First-principles data

Q: What does LDA give for AuIn2 [Fm-3m]?
A: The elastic constant C33 is 102 GPa, the elastic constant C44 is 25.4 GPa and the elastic constant C66 is 25.4 GPa.

Q: What does vdW-DF3-opt2 give for strontium dinitrate [Pa-3, cubic]?
A: The elastic constant C33 is 48.5 GPa, the elastic constant C44 is 20.1 GPa and the elastic constant C66 is 20.1 GPa.
As measured, it has a C44 of 14.6 GPa (single crystal, 293 K, ultrasonic).

Q: What does LDA give for ScF3 [Pm-3m]?
A: The elastic constant C33 is 281 GPa, the elastic constant C44 is 17.9 GPa and the elastic constant C66 is 17.9 GPa.

Q: What does optB86b-vdW give for alpha-tungsten monoboride [I4<sub>1</sub>/amd, tetragonal]?
A: The elastic constant C33 is 586 GPa, the elastic constant C44 is 224 GPa and the elastic constant C66 is 254 GPa.

Task: estimate the RPBE result for Ti<sub>4</sub>Ni<sub>2</sub>O [Fd-3m, cubic].
Answer: elastic constant C33 256 GPa, elastic constant C44 68.5 GPa and elastic constant C66 68.5 GPa

Q: What does HSE06+D3 give for ZrSiO4 [I41/amd]?
A: The elastic constant C33 is 503 GPa, the elastic constant C44 is 114 GPa and the elastic constant C66 is 49.1 GPa.
As measured, it has a C33 of 490 GPa (ultrasonic pulse superposition and phase comparison), a C44 of 113.6 GPa (ultrasonic pulse superposition and phase comparison) and a C66 of 48.3 GPa (zircon, single crystal, 298 K, nonmetamict).

Task: estimate the PBE+D3 result for YbAs [Fm-3m].
Answer: elastic constant C33 169 GPa, elastic constant C44 16.7 GPa and elastic constant C66 16.7 GPa
Measurements on it find a C44 of 47 GPa (NaCl structure, single crystal, Brillouin scattering).

Q: What does LAK give for CuSiO<sub>3</sub>·H<sub>2</sub>O dioptase?
A: The elastic constant C33 is 176 GPa, the elastic constant C44 is 44.8 GPa and the elastic constant C66 is 39.9 GPa.

Q: What does revTPSS give for B2 LaAg?
A: The elastic constant C33 is 65.4 GPa, the elastic constant C44 is 25.1 GPa and the elastic constant C66 is 25.1 GPa.
Experimentally, it has a C44 of 20.9 GPa (270 K, elastic constant measurement).

Task: estimate the optB86b-vdW result for wurtzite cuprous hydride.
Answer: elastic constant C33 155 GPa, elastic constant C44 33.4 GPa and elastic constant C66 32.3 GPa

Task: estimate the r2SCAN+D3 result for orthorhombic OsB2 [Pmmn].
Answer: elastic constant C33 812 GPa, elastic constant C44 202 GPa and elastic constant C66 212 GPa

Task: estimate the MS2 result for Cr [Im-3m].
Answer: elastic constant C33 396 GPa, elastic constant C44 126 GPa and elastic constant C66 126 GPa
In experiments on it, the C44 is 99 GPa (bcc, 298 K).

Task: estimate the r²SCAN result for delafossite palladium cobalt oxide.
Answer: elastic constant C33 595 GPa, elastic constant C44 60.6 GPa and elastic constant C66 109 GPa

Q: What does LDA give for antifluorite diberyllium carbide?
A: The elastic constant C33 is 608 GPa, the elastic constant C44 is 225 GPa and the elastic constant C66 is 225 GPa.

Q: What does BLYP give for AlTi4N3 [P63/mmc]?
A: The elastic constant C33 is 334 GPa, the elastic constant C44 is 139 GPa and the elastic constant C66 is 140 GPa.

Task: estimate the BLYP result for NaCl-type terbium(III) nitride.
Answer: elastic constant C33 292 GPa, elastic constant C44 117 GPa and elastic constant C66 117 GPa

Task: estimate the revPBE+D3 result for CaSnO3 [Pnma].
Answer: elastic constant C33 235 GPa, elastic constant C44 71.8 GPa and elastic constant C66 89.5 GPa

Task: estimate the rVV10 result for Na<sub>3</sub>Li(SO<sub>4</sub>)<sub>2</sub>·6H<sub>2</sub>O [R3c, rhombohedral].
Answer: elastic constant C33 60.4 GPa, elastic constant C44 14.8 GPa and elastic constant C66 17.6 GPa

Q: What does optB86b-vdW give for Mn<sub>3</sub>Sn [P6<sub>3</sub>/mmc, hexagonal]?
A: The elastic constant C33 is 241 GPa, the elastic constant C44 is 34.4 GPa and the elastic constant C66 is 68.1 GPa.
Experimentally, it has a C33 of 165.3 GPa (hexagonal kagome, antiferromagnetic, single crystal, 300 K, resonant ultrasound spectroscopy), a C44 of 52 GPa (hexagonal kagome, antiferromagnetic, single crystal, 300 K, resonant ultrasound spectroscopy) and a C66 of 50.8 GPa (hexagonal kagome, antiferromagnetic, single crystal, 300 K, resonant ultrasound spectroscopy).

Task: estimate the HSEsol result for cubic europium(II) titanate.
Answer: elastic constant C33 390 GPa, elastic constant C44 123 GPa and elastic constant C66 123 GPa
In the lab, EuTiO3 (Pm-3m) shows a C44 of 116.3 GPa (cubic perovskite, single crystal, 288 K, resonant ultrasound spectroscopy).

Task: estimate the r²SCAN result for L12 LiAl<sub>3</sub>.
Answer: elastic constant C33 148 GPa, elastic constant C44 46.1 GPa and elastic constant C66 46.1 GPa

Q: What does vdW-DF2 give for Ti<sub>2</sub>GeC MAX phase [P6<sub>3</sub>/mmc, hexagonal]?
A: The elastic constant C33 is 247 GPa, the elastic constant C44 is 88.8 GPa and the elastic constant C66 is 86.7 GPa.

Task: estimate the MS2 result for monticellite (calcium magnesium orthosilicate).
Answer: elastic constant C33 228 GPa, elastic constant C44 62.3 GPa and elastic constant C66 50.8 GPa

Task: estimate the vdW-DF3-opt2 result for delta-molybdenum mononitride [P6<sub>3</sub>mc, hexagonal].
Answer: elastic constant C33 757 GPa, elastic constant C44 270 GPa and elastic constant C66 180 GPa

Task: estimate the BLYP result for Ca2Fe2O5 [Pnma].
Answer: elastic constant C33 181 GPa, elastic constant C44 58.5 GPa and elastic constant C66 55.6 GPa

Q: What does r2SCAN+rVV10 give for rock-salt MgS [Fm-3m]?
A: The elastic constant C33 is 157 GPa, the elastic constant C44 is 60.5 GPa and the elastic constant C66 is 60.5 GPa.

Task: estimate the optB88-vdW result for skutterudite LaRu<sub>4</sub>P<sub>12</sub>.
Answer: elastic constant C33 287 GPa, elastic constant C44 101 GPa and elastic constant C66 101 GPa

Q: What does RPBE give for ZnWO4 [P2/c] (remark: it relaxed far from the starting structure)?
A: The elastic constant C33 is 173 GPa, the elastic constant C44 is 4.9 GPa and the elastic constant C66 is 2.5 GPa.

Q: What does r2SCAN0 give for alpha-cobalt metal [P6<sub>3</sub>/mmc, hexagonal]?
A: The elastic constant C33 is 247 GPa, the elastic constant C44 is 74.7 GPa and the elastic constant C66 is 95.6 GPa.
When it is measured, the C33 is 358.1 GPa (hcp, single crystal, 298 K), the C44 is 75.3 GPa and the C66 is 71 GPa (single crystal, ultrasound).

Task: estimate the HSE06+D3 result for LB4 [I4<sub>1</sub>cd, tetragonal].
Answer: elastic constant C33 47.5 GPa, elastic constant C44 58.8 GPa and elastic constant C66 59.1 GPa
Experimentally, it has a C33 of 53.9 GPa (single crystal), a C44 of 55 GPa (single crystal) and a C66 of 46.4 GPa (tetragonal).

Q: What does optB86b-vdW give for Zr<sub>2</sub>InC MAX phase [P6<sub>3</sub>/mmc, hexagonal]?
A: The elastic constant C33 is 225 GPa, the elastic constant C44 is 76.5 GPa and the elastic constant C66 is 96.3 GPa.

Q: What does r2SCANh give for hexagonal magnesium diboride?
A: The elastic constant C33 is 283 GPa, the elastic constant C44 is 79.6 GPa and the elastic constant C66 is 190 GPa.